DFT results

compound & space group & case & method & result & measured \\
\hline
tetragonal HfZr₂CN₂ & I4mm & (001) in-plane biaxial strain of +2.4%, no out-of-plane cell relaxation & PBE & mean nearest-neighbour distance 2.302 Å; minimum first-shell distance around Zr 2.308 Å; longest center-to-vertex distance in the Zr coordination polyhedron 2.364 Å & - \\
2H-molybdenum ditelluride & P6₃/mmc & ε_[1-100] = +3.6%, uniaxial & HSE06@PBE & computed energy band gap 1.00 eV & unstrained MoTe2 (2H, P63/mmc): band gap 1.0 eV \\
trigonal CoNi₅O₆ & P-3m1 & under biaxial strain of +1.2% in the (0001) plane & PBEsol & unit cell dimension a 2.938 Å; unit-cell parameter c 14.24 Å; density ρ 6.995 g/cc; mean nearest-neighbour distance 2.067 Å; minimum first-shell distance around Co 2.099 Å; longest center-to-vertex distance in the Co coordination polyhedron 2.099 Å & - \\
Cs2SiF6 & Fm-3m & - & PBE+D3 & polycrystalline Poisson's ratio ν (Hill average) 0.359; longitudinal sound velocity vl (polycrystalline) 2.787 km s⁻¹; polycrystalline transverse sound velocity 1.307 km s⁻¹; Debye temperature from elastic wave velocities 162.8 K & - \\